At the BLYP level, ilmenite-type TiMgO3 shows a high-frequency dielectric constant ε∞ of 4.65. At the DFT (r2SCAN) level, rock-salt RbI (Fm-3m) shows a high-frequency dielectric constant ε∞ of 2.64. Measurements on it find an electronic permittivity of 2.6. At the DFT (r2SCAN) level, thenardite (Na2SO4) (Fddd) (geometry optimized at the r²SCAN+rVV10 level) shows a high-frequency dielectric constant ε∞ of 2.21. At the BLYP level, rock-salt CaSe (Fm-3m) shows a high-frequency dielectric constant ε∞ of 5.39. Measurements on CaSe (Fm-3m) find an electronic permittivity of 5.1 (rock-salt). According to HSEsol, X2-Y2SiO5 (C2/c) has a high-frequency dielectric constant ε∞ of 3.20. When Y2SiO5 (C2/c) is measured, the electronic permittivity is 3.11 (least principal value, infrared generalized ellipsometry). According to DFT (r2SCAN), orthorhombic PbCsBr3 (at the r2SCAN+D4 geometry) has a high-frequency dielectric constant ε∞ of 4.04. According to hybrid DFT (HSE06), the copper cadmium titanium oxide Cu3CdTi4O12 (Im-3) (at the r2SCAN+D4 geometry) (remark: on the structure from r²SCAN+D4) has a high-frequency dielectric constant ε∞ of 6.00. At the DFT (PBE) level, ilmenite-type TiNiO3 shows a high-frequency dielectric constant ε∞ of 8.27.